First-principles data

Ag₃Sn₂Si₃P₆ (I4̄3m, No. 217) by r2SCANh → net magnetic moment 0.0 μB per atom
lanthanum copper oxide (La₄Cu₂O₉) (Pbcn, No. 60), (111) surface by r2SCAN+U → surface energy 1.0 J/m²
CaDy₁₆HfSe₈S₁₉ (Cm, No. 8) by r2SCAN meta-GGA (remark: 4f levels left out) → calculated band gap 0.5 eV
lead lanthanum molybdenum oxide (Pb₂LaMo₃O₁₂) (P1̄, No. 2) by r2SCAN+U (remark: the magnetic order is undecided) → net magnetic moment 0.1 μB per atom
CrB-type vanadium monoboride (Cmcm, No. 63) by r2SCAN meta-GGA → net magnetic moment 0.0 μB per atom
Rb₂KBa₂W₂O₈(AsO₄) (P1̄, No. 2) by r2SCAN meta-GGA → formation energy -2.5 eV per atom
tantalum zinc carbide (Ta₂ZnC) (P6₃/mmc, No. 194) by r2SCAN meta-GGA → shear modulus 110 GPa, Young's modulus 277 GPa
Hg₃As₂Se₆ (I4̄3m, No. 217) by r2SCAN+rVV10 → volume 30 Å³ per atom
La-Cu-In compound La₂Cu₂In (P4/mbm, No. 127) by r2SCAN meta-GGA → volume 24 Å³ per atom [experiment: volume = 24.39 Å³/atom (diffraction)]
Pt12Ga3Sb (P4/mmm) by r2SCAN meta-GGA → formation energy -0.4 eV per atom
MgGeTeO6 (P312) by HSE06 hybrid DFT → calculated band gap 4.7 eV
potassium sodium lithium arsenide (KNaLiAs) (P6₃mc, No. 186) by r2SCAN meta-GGA → net magnetic moment 0.0 μB per atom
yttrium tungstate (Pba2, No. 32) by r2SCAN meta-GGA → electronic permittivity by r2SCAN 3.10
MgHg₂In₆P₅S₄ (I4̄m2, No. 119) by r2SCAN+rVV10 → net magnetic moment 0.0 μB per atom
BeGeN₂ (P4̄2c, No. 112), temperature: 300 by Boltzmann equation in PET-MAD, on a structure that the potential relaxed and DFT didn't → share of the heat-carrying phonons' scattering that is by four-phonon collisions at 300 K by the Boltzmann equation in a learned potential 1.2 %, free path beyond which half of the heat is carried at 300 K by the Boltzmann equation in a learned potential 203.9 nm, lattice thermal conductivity along a at 300 K by the Boltzmann equation in a learned potential 68.00 W/(m K), lattice thermal conductivity along b at 300 K by the Boltzmann equation in a learned potential 68.00 W/(m K), lattice thermal conductivity along c at 300 K by the Boltzmann equation in a learned potential 82.13 W/(m K)
B2 YMg (Pm-3m) by r2SCAN+rVV10 → formation energy -0.1 eV per atom [experiment: formation enthalpy = -25.2 kJ/mol, or -0.1306 eV/atom (powder)]
titanium vanadium aluminum carbide (TiV₄Al₂C₃) (R3̄m, No. 166) by r2SCAN meta-GGA → shear modulus 146 GPa, Young's modulus 350 GPa
Si₂TeSe₃ (C2, No. 5), (101̄) surface by r2SCAN+rVV10 → surface energy 0.6 J/m²
HoS2 (P-1), temperature: 300 by Boltzmann equation in PET-OMat, on a structure that the potential relaxed and DFT didn't → mean lattice thermal conductivity at 300 K by the Boltzmann equation in a learned potential 3.25 W/(m K), lattice thermal conductivity in its best direction at 300 K by the Boltzmann equation in a learned potential 4.27 W/(m K), lattice thermal conductivity in its worst direction at 300 K by the Boltzmann equation in a learned potential 1.82 W/(m K), ratio of the best direction's lattice thermal conductivity to the worst's at 300 K by the Boltzmann equation in a learned potential 2.35, mean lattice thermal conductivity with one isotope of each element at 300 K by the Boltzmann equation in a learned potential 3.27 W/(m K), mean width of the phonons, as a share of their frequency, at 300 K by the Boltzmann equation in a learned potential 2.75 %
InSi₂P (Pmm2, No. 25) by DD-r2SCANH with spin-orbit coupling → calculated band gap 1.3 eV
Ti₂PTe₂ (R3̄m, No. 166) by HSE06+D3 → density 6.35 g/cm³, energy above competing phases -15 meV/atom
La-Cu-Bi compound La₅CuBi₃ (P6₃/mcm, No. 193), (0001) surface by DFT (PBEsol) → work function 2.7 eV
Mg₂SeS (R3m, No. 160), temperature: 300 by r2SCAN meta-GGA → lattice thermal conductivity along c at 300 K by the Boltzmann equation in r2SCAN 15.39 W/(m K)
lithium rhodium hydride (Li₆RhH₈) (Fm3̄m, No. 225) by DFT (PBEsol) → volume 8 Å³ per atom
calcium molybdenum rhenium oxide (Ca₂MoRe₂O₁₂) (C2/c, No. 15), temperature: 300 by r2SCAN meta-GGA → lattice thermal conductivity along c at 300 K by the Boltzmann equation in r2SCAN 1.27 W/(m K)
W3MoTe8 (P63/mmc) by HSE06 hybrid DFT → formation energy -0.2 eV per atom
tungsten molybdenum aluminum boride (W₃MoAl₄B₄) (Pmm2, No. 25) by r2SCAN meta-GGA → shear modulus 159 GPa, Young's modulus 390 GPa
Ca2SnTeO7 (Imma), start: r²SCAN, carriers: holes by G₀W₀@r2SCAN, with spin-orbit coupling where it matters, at 300 K → density-of-states mass of the holes by G0W0 3.73 mₑ
aluminum bismuth antimonide (Al₄BiSb₃) (R3m, No. 160) by r2SCAN meta-GGA → volume 30 Å³ per atom
Na₂LiTaNb₂O₆ (P6₃/mmc, No. 194), (0001) surface by r2SCAN meta-GGA → surface energy 1.1 J/m²
Sn₃Ge₄Si (C2, No. 5) by r2SCAN+rVV10 → volume 26 Å³ per atom
Cs2TeSeS (Cc), (110) surface by r2SCAN+rVV10 → surface energy 0.3 J/m²